Formula; Space group; Case; Theory; Remark; Result; measured
TiSiC2; P3m1; -; DFT (PBEsol); -; electron band mass 0.85 m_e; -
CdZn5S6; P3m1; at 1.5 GPa; DFT (PBEsol); -; volume 19.7 Å^3/atom; -
GaAlP2; P3m1; +1.5% uniaxial strain along [11-20], other dimensions held; PBE+D3; -; "harmonic average of the effective mass of holes over crystal directions 0.310 m_e; E(ε) − E(0) 2.173 meV/atom; tension-positive uniaxial stress 2.213 GPa"; -
rock-salt SrO; Fm-3m; -; PBE+D4; -; E_f -2.81 eV per atom; formation enthalpy -592 kJ/mol (298 K)
CuMnO2; C2/m; -; WC; not the ground state; E_f -1.26 eV per atom; -
Mo2Te3S; -; nanosheet, +4.8% biaxial strain in its plane; r2SCAN meta-GGA; -; "average nearest-neighbor distance 2.602 Å; distance between the outermost atomic planes 3.622 Å; minimum first-shell coordination distance d_min of S 2.435 Å; distance from S to its farthest first-shell neighbor 2.480 Å"; -
Fe3Co2Ni; P2/m; +1% biaxial strain in the (100) plane; MEAM (force field); -; volume 11.7 Å^3/atom; -
VO2; Pnma; -; DFT (PBE); -; net magnetization 0.33 μB per atom; -
BiAuNiSn; P3m1; -; DFT (PBEsol); -; "density of electronic states g(E) within roughly 0.2 eV on either side of the Fermi level 0.512 states/eV per atom; average electron speed at the Fermi level 7.004 10⁵ m/s"; -
PbAl2ZrO6; R32; -; HSE06 hybrid DFT; -; calculated minimum vertical band gap 4.085 eV; -
WTiCSi; R3m; -; DFT-LDA; -; "density of electronic states g(E) within roughly 0.2 eV on either side of the Fermi level 0.722 states/eV per atom; average electron speed at the Fermi level 3.778 10⁵ m/s"; -
VNbC2; P-6m2; at 15 GPa; DFT (PBE); -; volume 10.0 Å^3/atom; -
15R-SiC; -; -; DFT (PBE); -; "a 3.093 Å; unit-cell edge length c 37.96 Å; theoretical density 3.175 g/cm³; average nearest-neighbor distance 1.894 Å; minimum nearest-neighbour distance for Si 1.893 Å"; a = 3.073, c = 37.7 Å (15R, hexagonal axes), density 3.21 g/cm³ (15R)
beta-Si3N4; -; -1% uniaxial strain along [1-100]; DFT (PBE); -; volume 10.6 Å^3/atom; unstrained Si3N4 (P63/m): volume 10.42 Å³/atom (diffraction)
Sn2GeSi5; Cm; -2% uniaxial strain along [100]; GFN1-xTB (tight binding); -; volume 24.1 Å^3/atom; -
Mo3RuNi2Si3; P3m1; -; DFT (PBEsol); -; density of electronic states g(E) within roughly 0.2 eV on either side of the Fermi level 0.312 states/eV per atom; -
Nb3Mo3PtAl; Pmm2; -1% uniaxial strain along [100]; rSCAN; -; calculated VBM–CBM gap 0.00 eV; -
Cu2PbTiO4; I-4m2; at 5 GPa; DFT (PBE); doubtful; density of electronic states g(E) within roughly 0.2 eV on either side of the Fermi level 0.291 states/eV per atom; -
MgSnN2; R3m; -; DFT (PBE); -; stiffness matrix element C44 44.85 GPa; -
Pd; -; -; MACE-MPA-0 (machine-learned potential); -; "isotropic shear modulus μ (Hill approximation) 46.28 GPa; Hill Young's modulus E_H 125.1 GPa; stiffness matrix element C11 170.7 GPa; stiffness matrix element C12 125.5 GPa; stiffness matrix element C44 74.47 GPa; Poisson's ratio (Voigt–Reuss–Hill average) 0.352"; shear modulus 44 GPa (fcc), Young's modulus 117 GPa (cold worked), C11 222.13 GPa (single crystal, 293 K, ultrasonic), C12 176 GPa (cubic, single crystal, 298 K, adiabatic), C44 71.7 GPa (at room temperature, on a single crystal), Poisson's ratio 0.394 (fcc)
RuTiCN; P6_3mc; at 4 GPa; vdW-DF-cx; -; density of electronic states g(E) within roughly 0.2 eV on either side of the Fermi level 0.444 states/eV per atom; -
half-Heusler ThNiSn; -; -; r2SCAN meta-GGA; -; "a 6.561 Å; theoretical density 9.628 g/cm³; average nearest-neighbor distance 2.841 Å"; a = 6.54 Å (diffraction)
TiNbO4; Cmmm; -; PET-OMat-S (machine-learned potential); -; volume 11.5 Å^3/atom; -
GeSi3C6; R3m; at 0.5 GPa; WC; doubtful; density of electronic states g(E) within roughly 0.2 eV on either side of the Fermi level 0.172 states/eV per atom; -
GaAl3As4; P-3m1; -; GFN1-xTB (tight binding); doubtful: it relaxed to a cell whose proportions differ from the given one's by over 8%; volume 17.5 Å^3/atom; -
Hf3Zr2O10; I4/mmm; +1.5% biaxial strain in the (001) plane; DFT (PBEsol); -; volume 10.9 Å^3/atom; -
GeSn2C3; C2/m; -; optB86b-vdW; -; density of electronic states g(E) within roughly 0.4 eV on either side of the Fermi level 0.300 states/eV per atom; -
α-LiH2N; I-4; at 4 GPa; HSE06@PBE; -; calculated minimum vertical band gap 5.502 eV; -
Ca3Ti2SnO9; Cm; -; DFT (PBE); -; calculated minimum vertical band gap 2.955 eV; -
CaF2-type PtAl2; -; -; EAM (force field); without LO-TO splitting; top zone-centre optical mode 245 cm-1; -
LiAlTe2; Amm2; -; r2SCAN+D3(BJ)-ATM; doubtful; density of electronic states g(E) within roughly 0.2 eV on either side of the Fermi level 0.312 states/eV per atom; -
Pb2BiTaO6; P4/mmm; -; DFT (PBEsol); -; density of states at the Fermi level 0.188 states/eV per atom; -